Calculated properties

TiRu3C2N2 (I4/mmm) was studied in DFT-PBEsol, where its heat of formation equals 0.2 eV/atom. Within DFT (LDA), Y2Se2Te (P-3m1, No. 164) is found to have a heat of formation of -1.7 eV/atom. Within DFT (LDA), ZrSe (Cmcm) is found to have a heat of formation of -1.5 eV/atom. Within DFT (LDA), TiCaTeO6 (P312, No. 149) (remark: doubtful: it includes the strain energy of another functional's geometry) is found to have a heat of formation of -2.6 eV/atom. Within vdW-DF2, WHfS2Te2 (P-6m2, No. 187) is found to have a heat of formation of -0.7 eV/atom. Zn2RuZr (P4/mmm, No. 123) was studied in vdW-DF-cx, where its heat of formation equals -0.3 eV/atom. PdMn2Ti3 (P4/mmm, No. 123) was studied in DFT-HSE06, where its heat of formation equals 0.0 eV/atom. D019 Al3La was studied in DFT-HSE06 (remark: doubtful: it includes the strain energy of another functional's geometry), where its heat of formation equals -0.5 eV/atom. When it is measured, the formation enthalpy is -176 kJ/mol (powder, direct calorimetry). CaNiMnGe2 (I-4m2) was studied in LAK (remark: doubtful: it includes the strain energy of another functional's geometry), where its heat of formation equals -0.4 eV/atom. ordered Sr3Al2As2.5P1.5 (P1, No. 1) was studied in MS-B86bl (remark: doubtful: it includes the strain energy of another functional's geometry), where its heat of formation equals -1.0 eV/atom. Within r2SCAN+D3(BJ)-ATM, ordered LiScS0.5Te1.5 (C2, No. 5) is found to have a heat of formation of -1.4 eV/atom. In2Te5(I) was studied in r2SCAN+D3(BJ), where its heat of formation equals -0.3 eV/atom. Experimentally, In2Te5 (phase not stated) has a formation enthalpy of -175.3 kJ/mol (298.15 K). AuNaH2 (R-3m, No. 166) was studied in RPA@r2SCAN, where its heat of formation equals -0.2 eV/atom. Within optB88-vdW, MgHf2C (R-3m) is found to have a heat of formation of -0.6 eV/atom. Sc2MgSe4 (I-42m, No. 121) was studied in DFT-r2SCAN, where its heat of formation equals -1.6 eV/atom. Within DFT-PBEsol, NbScCa2O6 (R-3, No. 148) is found to have a heat of formation of -3.2 eV/atom. Within DFT-HSE06, AgMgF4 (I4/mcm, No. 140) is found to have a heat of formation of -2.2 eV/atom. Within DFT-r2SCAN, MgZn4Te2Se3 (P1) is found to have a heat of formation of -0.8 eV/atom. Within PBEsol+D3(BJ), Sr2NF (Fd-3m) (remark: doubtful: it includes the strain energy of another functional's geometry) is found to have a heat of formation of -2.0 eV/atom. ZnTlF3 (Pm-3m, No. 221) was studied in DFT-r2SCAN, where its heat of formation equals -2.3 eV/atom. ordered Ga0.25In0.75N (Pmn21, No. 31) was studied in DFT (LDA) (remark: doubtful: it includes the strain energy of another functional's geometry), where its heat of formation equals -0.3 eV/atom. AlTi4AsN2 (P-6m2, No. 187) was studied in DFT-PBEsol, where its heat of formation equals -1.3 eV/atom. Sc3RhNi2 (P4/mmm) was studied in r2SCAN+rVV10, where its heat of formation equals -0.7 eV/atom. Within DFT (LDA), Ag2SiTe3 (Imm2, No. 44) (remark: doubtful: it includes the strain energy of another functional's geometry) is found to have a heat of formation of 0.0 eV/atom.